Computed values

Q: What does GGA-PBE give for h-Al₂Ti (-1% strain applied along the [010] axis) (remark: without LO-TO splitting)?
A: The maximum zone-center phonon frequency (no LO-TO splitting) is 348 cm-1.

Task: estimate the LDA result for tetragonal SnGeSi₁₄ [P4̄2m].
Answer: cell volume per atom 20.6 Å^3/atom

Q: What does GGA-PBEsol give for rhombohedral InZnScO₄ [R3m] (+2% (0001) biaxial strain)?
A: The (0001) out-of-plane strain is -1.783 %.

Task: estimate the r²SCAN result for SnSiO4 [P21].
Answer: calculated min. direct gap 3.153 eV

Q: What does RPBE give for NiSi2 [Fm-3m] (-1.5% uniaxial strain along [001])?
A: The DOS near EF (about ±0.2 eV) is 0.303 states/eV per atom, the average Fermi velocity is 6.785 10⁵ m/s, the strain energy is 0.436 meV atom⁻¹ and the uniaxial stress σ (positive in tension) is -0.769 GPa.

Task: estimate the PET-MAD-S 1.6+D3(BJ) (machine-learned potential) result for ferroelectric orthorhombic HfO₂ (-0.8% strain applied along the [010] axis).
Answer: cell volume per atom 11.0 Å^3/atom
As measured, unstrained HfO2 (P21/c) has a volume of 11.53 Å³/atom (diffraction).

Task: estimate the GGA-PBEsol result for orthorhombic Pd₂RuTiSi₈ [Cmmm] (under 12 GPa pressure).
Answer: cell volume per atom 14.2 Å^3/atom

Q: What does PET-OMAD-S (machine-learned potential) give for trigonal Ge₄PbC₃ [P3m1]?
A: The min. optical phonon freq. at Γ (imag. as negative) is 60.84 cm-1.